{"compound": "FeNbSb half-Heusler", "method": "HSE06", "calculated direct gap E_g,dir [eV]": 2.136}
{"compound": "LiKTe", "space_group": "P4/nmm", "method": "GW (G₀W₀@PBE)", "calculated direct gap E_g,dir [eV]": 3.944}
{"compound": "GeC", "space_group": "R-3m", "method": "PBE+D3", "calculated direct gap E_g,dir [eV]": 1.865}
{"compound": "InSc2N3", "space_group": "P-3m1", "method": "GW (G₀W₀@PBE)", "calculated direct gap E_g,dir [eV]": 3.138}
{"compound": "wurtzite InSb", "space_group": "P63mc", "system": "started as Cmc21", "experiment": "InSb (zincblende, F-43m): band gap 0.17 eV (300 K)", "method": "r2SCAN+rVV10", "remark": "doubtful: the gap is so narrow that the bands may be crossed or inverted", "calculated direct gap E_g,dir [eV]": 0.112}
{"compound": "CdLiPS4", "space_group": "I-4", "system": "on the lattice of LiZnPS4", "method": "r2SCAN+D4", "calculated direct gap E_g,dir [eV]": 3.365}
{"compound": "AlN", "system": "at 15 GPa", "experiment": "AlN (wurtzite, P63mc) at ambient pressure: band gap 6.2 eV (298 K)", "method": "r2SCAN", "calculated direct gap E_g,dir [eV]": 5.235}
{"compound": "hexagonal ZnS", "experiment": "band gap 3.91 eV (2H, 2 K, gap at Gamma)", "method": "GLLB-SC", "calculated direct gap E_g,dir [eV]": 3.850}
{"compound": "cubic RuSe2", "method": "GLLB-SC", "calculated direct gap E_g,dir [eV]": 1.260}
{"compound": "O3-RhNaO2", "experiment": "band gap 1.8 eV (298 K, UV-vis diffuse reflectance)", "method": "PBE", "calculated direct gap E_g,dir [eV]": 1.429}
{"compound": "RbYS2", "space_group": "R-3m", "method": "HSE06@PBE", "calculated direct gap E_g,dir [eV]": 4.058}
{"compound": "In2ScYN4", "space_group": "I-4m2", "method": "optB88-vdW", "calculated direct gap E_g,dir [eV]": 1.258}